Simulation summary

Q: What does DFT-PBEsol give for hexagonal SnAs2O7 [P63/m]?
A: The volume per atom is 15.5 Å3/atom.

Q: What does MACE-MPA-0 (machine-learned potential) give for trigonal Co7AgNi2 [P3m1]?
A: The volume per atom is 11.7 Å3/atom.

Task: estimate the DFT-PBEsol result for triclinic Fe9Al8In4 [P1].
Answer: volume per atom 14.3 Å3/atom

Q: What does SevenNet-0 (machine-learned potential) give for Heusler FeCo2In [Fm-3m]?
A: The volume per atom is 13.3 Å3/atom.
Experiment gives it a volume of 11.67 Å³/atom (diffraction).

Q: What does DFT-PBEsol give for tetragonal Y2ScInAs4 [I-4m2]?
A: The volume per atom is 22.9 Å3/atom.

Task: estimate the DFT-r2SCAN result for Cr4C3O [Cmmm].
Answer: volume per atom 9.2 Å3/atom

Q: What does MACE-MPA-0 (machine-learned potential) give for triclinic Ba2OHI [P-1] (ordering with P-1 symmetry, 43% of pairs unlike)?
A: The volume per atom is 30.9 Å3/atom.

Q: What does PET-OMat-S (machine-learned potential) give for tetragonal Ti2CoAl5 [P4/mmm]?
A: The volume per atom is 14.9 Å3/atom.

Q: What does DFT-PBEsol give for orthorhombic Ca2Ni6Cu3Ag [Imm2] (under uniaxial strain of +1.5% in the [001] direction)?
A: The volume per atom is 14.2 Å3/atom.

Q: What does r²SCAN+rVV10 give for trigonal HfSnSe4 [P-3m1] ((0001) in-plane biaxial strain of +2%)?
A: The volume per atom is 26.5 Å3/atom.

Task: estimate the DFT-HSE06 result for Hf6Co4Cu5Au [Amm2].
Answer: volume per atom 15.7 Å3/atom

Task: estimate the MACE-MPA-0 (machine-learned potential) result for layered LiNiO2 [R-3m].
Answer: volume per atom 8.7 Å3/atom

Task: estimate the DFT-r2SCAN result for rhombohedral In3B2P5 [R-3m].
Answer: volume per atom 19.7 Å3/atom

Q: What does DFT-PBEsol give for cubic NbCu7 [Fm-3m] ((001) in-plane biaxial strain of -1.6%) (remark: doubtful: the cells may be in different spin or electronic states, so their differences needn't come from the stated change)?
A: The volume per atom is 12.3 Å3/atom.

Q: What does DFT-HSE06 give for cubic Ni7Ag [Fm-3m] (remark: doubtful)?
A: The volume per atom is 12.2 Å3/atom.

Q: What does PET-OMAD-S+D3(BJ) (machine-learned potential) give for dry ice (CO2) (P = 2 GPa)?
A: The volume per atom is 12.4 Å3/atom.
Experiment gives CO2 (Pa-3) at ambient pressure a volume of 14.82 Å³/atom (150 K, diffraction).